DFT results

WSnS3Se (No. 44), (110) facet, slab thickness = 5.1 Å by r²SCAN+SOC -> calculated energy gap 0.0 eV
Sc5AuAl4 (No. 123), neutral Sc vacancy (V_Sc) (site 2 of 3), 40-atom supercell by HSE -> DOS near EF (about ±0.4 eV) 0.429 states/eV per atom
Ca2RhF8 (No. 12), (001) facet, slab thickness = 4.2 Å by HSE12s -> calculated energy gap 3.1 eV
Hf3Zn3N (Fd-3m), Ag substituting for Zn (6-fold site), 1 in 12 by HISS -> DOS near EF (about ±0.4 eV) 0.465 states/eV per atom
Si4CGe3 (No. 121), (100) facet, slab thickness = 10.5 Å by r²SCAN+SOC (remark: doubtful: it includes the strain energy of another functional's geometry) -> specific surface energy 1.5 J/m^2
ordered In$_{0.5}$Al$_{1.5}$BAs$_{3}$ (P1, No. 1), Zn incorporated on the B sublattice (site 1 of 2), 1 in 8 by r²SCAN -> unit-cell edge length a 3.867 Å, cell length b 6.705 Å, lattice parameter c 10.45 Å, average distance from the dopant site to its 4 nearest neighbors 2.527 Å, relative change in volume per atom 1.109 %
KCu2BiCl6 (No. 148), neutral Bi vacancy (V_Bi), 40-atom supercell by r²SCAN -> total spin magnetic moment of the cell 3 μB, largest local magnetic moment (spin contribution) 0.348 μB
TiNiSnS3 (No. 11), two-dimensional structure, 1 monolayer by vdW-DF2 -> heat of formation -0.8 eV per atom
ReAgF6 (No. 148), neutral F self-interstitial (F_i), 32-atom supercell by GGA-PBEsol -> DOS near EF (about ±0.4 eV) 0.453 states/eV per atom, spin polarisation in the vicinity of the Fermi level 99.09 %, total spin magnetic moment of the cell 7 μB, largest local magnetic moment (spin contribution) 1.039 μB
In2Ga3Al2Sb7 (No. 44), neutral Al self-interstitial (Al_i), 28-atom supercell by r²SCAN+D3(BJ)-ATM (remark: doubtful) -> total spin magnetic moment of the cell 0.097 μB, largest local magnetic moment (spin contribution) 0.017 μB
Sc6RuP2 (No. 189) by r²SCAN+rVV10+SOC -> DOS near EF (about ±0.2 eV) 1.112 states/eV per atom
beta-Sr2SiO4 (No. 14) by MACE-MPA-0 (machine-learned potential) -> heat of formation -3.2 eV per atom; vs lab value: formation enthalpy = -2329 kJ/mol, or -3.448 eV/atom (monoclinic)
AgCuAu2Sn2 (No. 71) by PET-OMat-S (machine-learned potential) -> Voigt–Reuss–Hill shear modulus 23.11 GPa, VRH-averaged elastic modulus E 63.40 GPa, Poisson's ratio (Voigt–Reuss–Hill average) 0.372, longitudinal sound velocity vl (polycrystalline) 3.182 km/s, aggregate shear-wave velocity VS 1.436 km/s, Debye temperature derived from elastic moduli 178.1 K
NaIrPb2O6 (No. 146), vanadium atom occupying a Pb lattice site (site 1 of 2), 1 out of 6 by r²SCAN -> unit-cell edge length a 5.493 Å, lattice parameter c 15.34 Å, average distance from the dopant site to its 6 nearest neighbors 1.960 Å, relative change in volume per atom -1.657 %
La3Au3Sb4 (No. 220) by HSEsol -> calculated widest gap in the density of states around EF 1.020 eV, calculated ε(lowest unoccupied) − ε(highest occupied) 1.020 eV; vs lab value: band gap = 0.15 eV (polycrystal, optical reflectivity)
Ga2AlB2As5 (No. 160), neutral As vacancy (V_As) (next to 3 Al and 1 Ga), supercell size: 30 atoms, reference: pure elements by HSE (remark: doubtful: it includes the strain energy of another functional's geometry) -> ΔEf 3.1 eV